Simulation summary

formula & space group & case & experiment & method & remark & result \\
\hline
gupeiite (triiron silicide) & - & - & ordered moment = 2.2 μB (for Fe) & PBEsol & - & density of states within about 0.2 eV of the Fermi energy 0.830 states/eV per atom; mean carrier speed at the Fermi energy 2.204 10⁵ m/s; spin polarization near E$_F$ 4.00 %; maximum atom-resolved spin moment 2.450 μ_B \\
body-centered tetragonal indium metal & - & at 1 GPa & In (I4/mmm) at ambient pressure: plasma energy = 10.9 eV (unrestricted Drude plus two-Lorentz fit) & WC & - & density of states within about 0.2 eV of the Fermi energy 0.438 states/eV per atom; mean carrier speed at the Fermi energy 15.49 10⁵ m/s; isotropically averaged Drude plasma energy 10.92 eV; in-plane Drude plasma frequency 11.11 eV; unscreened plasma frequency along c 10.55 eV; product of resistivity and electron mean free path, averaged over directions 6.855 10⁻¹⁶ Ω m² \\
ε-Ag$_3$Sn & Pmmn & - & - & PBEsol & - & density of states within about 0.2 eV of the Fermi energy 0.294 states/eV per atom \\
Mo$_3$NbN$_4$ & Pm$\bar{3}$m & - & - & PBE & doubtful & density of states within about 0.2 eV of the Fermi energy 0.586 states/eV per atom \\
NiCu & I4$_1$/amd & - & - & PBE & doubtful & density of states within about 0.2 eV of the Fermi energy 1.137 states/eV per atom \\
TiNiSi$_2$ & P4/mmm & - & - & rSCAN & - & density of states within about 0.2 eV of the Fermi energy 0.445 states/eV per atom; mean carrier speed at the Fermi energy 4.577 10⁵ m/s \\
HfSnS4 & Cmmm & +1.5% uniaxial strain along [100], other dimensions held & - & PBEsol & - & density of states within about 0.2 eV of the Fermi energy 0.079 states/eV per atom; strain energy 2.791 meV/atom; uniaxial stress (+ tensile, − compressive) 2.757 GPa \\
Mn3Ni2AgP3 & Amm2 & -0.8% biaxial strain in the (001) plane & - & RPBE & - & density of states within about 0.2 eV of the Fermi energy 0.625 states/eV per atom; spin polarization near E$_F$ -26.11 %; maximum atom-resolved spin moment 2.333 μ_B \\
CoAg2Al & P3m1 & at 10 GPa & - & PBE & - & density of states within about 0.2 eV of the Fermi energy 0.596 states/eV per atom; mean carrier speed at the Fermi energy 4.160 10⁵ m/s; spin polarization near E$_F$ -20.12 %; maximum atom-resolved spin moment 0.830 μ_B \\
Heusler MnCo$_2$Si & - & at 5 GPa & MnCo2Si (Heusler, Fm-3m) at ambient pressure: ordered moment = 3.57 μB (for Mn) & r2SCAN & - & density of states within about 0.2 eV of the Fermi energy 0.269 states/eV per atom; mean carrier speed at the Fermi energy 5.853 10⁵ m/s; spin polarization near E$_F$ 99.92 %; maximum atom-resolved spin moment 3.027 μ_B \\
Sc3V3Tl2C2 & P-4m2 & +1% biaxial strain in the (110) plane & - & LDA & - & density of states within about 0.2 eV of the Fermi energy 0.623 states/eV per atom; spin polarization near E$_F$ -2.10 %; maximum atom-resolved spin moment 1.188 μ_B \\
Nb6BiSb & Pm-3 & +4.5% shear strain between [001] and [110] & - & r2SCAN & - & density of states within about 0.2 eV of the Fermi energy 0.426 states/eV per atom; strain energy 8.081 meV/atom; stress in shear 3.005 GPa \\